Calculated properties

KLiBeF4 (space group P3) by r2SCAN -> mean atomic volume 12 Å^3/atom
U2O3Cl4 (space group C2/m) by r2SCAN+rVV10 -> mean atomic volume 23 Å^3/atom
NiMo2O6 (space group P42/mnm) by r2SCAN+U -> mean atomic volume 11 Å^3/atom
WFe₂N₃ (space group P6̄m2, No. 187) by r2SCAN -> mean atomic volume 10 Å^3/atom
Cd₃Tl₂Se₄ (space group Ibam, No. 72) by r2SCAN+rVV10 -> mean atomic volume 28 Å^3/atom
CrYLaN₄ (space group P2₁, No. 4) by r2SCAN+rVV10 -> mean atomic volume 14 Å^3/atom
YH₂Br (space group R3̄m, No. 166) by r2SCAN+rVV10 -> mean atomic volume 16 Å^3/atom
Ta₂Sr₄O₉ (space group C2/c, No. 15) by r2SCAN -> mean atomic volume 14 Å^3/atom
Be₂ZnN₂ (space group P6₃mc, No. 186) by r2SCANh -> mean atomic volume 8 Å^3/atom
U₅Si₃C (space group P6₃/mcm, No. 193) by r2SCAN -> mean atomic volume 20 Å^3/atom
Ni₄Fe₄C (space group I4/mmm, No. 139) by r2SCAN -> mean atomic volume 11 Å^3/atom
GaNi₂Y₆ (space group Immm, No. 71) by r2SCAN -> mean atomic volume 25 Å^3/atom
CuAu3 (space group Pm-3m), no spin by r2SCAN -> mean atomic volume 16 Å^3/atom [expt.: CuAu3 (Pm-3m): volume 15.76 Å³/atom (diffraction)]
Ir₂NpSi₂ (space group P4/nmm, No. 129) by r2SCAN -> mean atomic volume 17 Å^3/atom
Ba₉Hf₇O₂₅H₄ (space group P1, No. 1) by HSE06 -> mean atomic volume 14 Å^3/atom
AuLiGeO₄ (space group C2/c, No. 15) by r2SCAN -> mean atomic volume 12 Å^3/atom
ZnCN₂ (zinc cyanamide) (space group R3̄m, No. 166) by r2SCAN -> mean atomic volume 11 Å^3/atom [expt.: ZnCN2 (I-42d): volume 13.16 Å³/atom (293 K, diffraction)]
PtPbS (space group P2₁3, No. 198) by HSE06+D3 -> mean atomic volume 19 Å^3/atom
OsTeS (space group P2₁3, No. 198) by PBE -> mean atomic volume 19 Å^3/atom
RhThAs (space group Pnma, No. 62) by PBE -> mean atomic volume 21 Å^3/atom
V₈Mn₃K₂O₁₇ (space group C2, No. 5) by r2SCAN+U -> mean atomic volume 12 Å^3/atom
low-temperature triclinic iridium ditelluride by r2SCAN+rVV10 -> mean atomic volume 24 Å^3/atom [expt.: IrTe2 (C2): volume 23.77 Å³/atom (100 K, diffraction)]
Ba2InSbO6 (space group Fm-3m), no spin by r2SCAN -> mean atomic volume 14 Å^3/atom
CuBS2 (space group I-42d) by HSEsol -> mean atomic volume 14 Å^3/atom